Computed values

GGA-PBEsol predicts that Cs3RbPd2TeSe3 (space group P1) has a bulk modulus of 27 GPa. GGA-PBEsol gives In4Al2As3Sb3 (space group #156) a formation energy of -0.13 eV/atom. HSE gives Zr2GaN (space group #12) a density of states within about 0.4 eV of the Fermi level of 0.308 states/eV per atom. OFR2 predicts that SrTl2O2 (space group #166) (constrained to the CaTl2O2 lattice) has a calculated smallest direct gap of 1.885 eV. GGA-PBEsol gives TiN (space group #194) (starting from the P63/mmc structure) a phonon-limited resistivity at 300 K of 17.4 μΩ cm. Measurements on TiN (fcc, Fm-3m) find a resistivity of 21.7 μΩ cm (293 K). GGA-PBEsol gives BeAu2I3Br (space group #8) a mean distance from the Au site to its 4 nearest neighbours of 2.770 Å. DD-RSH-CAM predicts that CsRbTeF6 (space group #143) has a calculated band gap of 9.06 eV. GGA-PBEsol predicts that AgAlS2 (space group #156) (-1.5% (0001) biaxial strain) has a volume of 17.5 Å³/atom. Experimentally, unstrained AgAlS2 (P3m1) has a volume of 18.14 Å³/atom (diffraction). MACE-MPA-0 (machine-learned potential) predicts that LaHf2Cd3In6 (space group C2/m) has a bulk modulus of 62 GPa. BEEF-vdW predicts that VNi6In (space group #123) has a volume of 12.3 Å³/atom. LDA predicts that AlInAsBi (space group #25) has a formation energy of -0.07 eV/atom. GGA-PBEsol predicts that BaAl2S4 (space group I422) (remark: doubtful) has a mean electron effective mass of 0.63 m_e. GGA-PBEsol predicts that SrCdO2 (space group #152) has a lowest optical phonon at the zone centre (negative if imaginary) of 23.52 cm⁻¹, a mean electronic relative permittivity of 4.424 and a long-wavelength refractive index (mean over directions) of 2.103. HSE gives BaMgPd2Cd2 (space group #164) a calculated band gap of 0.00 eV. PET-OMat-S (machine-learned potential) predicts that Sr4Sc4In3Ga (space group #107) (-1% uniaxial deformation along [110]) has an energy relative to the unstrained cell of 0.668 meV/atom and a uniaxial stress, positive in tension of -0.619 GPa. GGA-PBEsol predicts that Cr2GaC (space group C2/m) has a lattice constant a of 4.914 Å, a lattice constant b of 2.838 Å, a lattice constant c of 6.494 Å, a density of 7.035 g/cm³, a mean distance to the nearest neighbour of 2.122 Å and a mean distance from Ga to its 12 nearest neighbours of 2.751 Å. Experimentally, Cr2GaC (P63/mmc) has a density of 6.81 g/cm³ (theoretical density from lattice parameters). HSE predicts that MoIr2Cu (space group #139) has a lowest optical phonon at the zone centre (negative if imaginary) of 146.6 cm⁻¹. rigid-ion Morse (force field) predicts that MgZn5O6 (space group #157) has a lowest optical phonon at the zone centre (negative if imaginary) of 115.4 cm⁻¹. rVV10 predicts that Sb4Se3 (space group R-3m) (at 3 GPa) has a change in volume of -6.272 %. PET-OMAD-S (machine-learned potential) gives Zr2Ta2SiGe (space group #74) (+1% (001) biaxial strain) a volume of 18.3 Å³/atom. GGA-PBEsol predicts that MnFeAl2 (space group #123) has a longitudinal speed of sound in a polycrystal of 7.358 km/s, a transverse speed of sound in a polycrystal of 4.302 km/s and an elastic Debye temperature of 620.1 K. GGA-PBEsol gives Ge7STe6 (space group #166) a lowest optical phonon at the zone centre (negative if imaginary) of -96.15 cm⁻¹. WC gives Sr2CaAl (space group #123) a density of states within about 0.2 eV of the Fermi level of 0.889 states/eV per atom and a mean Fermi velocity of 3.217 10⁵ m/s. SCAN predicts that In2Al2P3Sb (space group #25) has a mean electron effective mass of 0.14 m_e.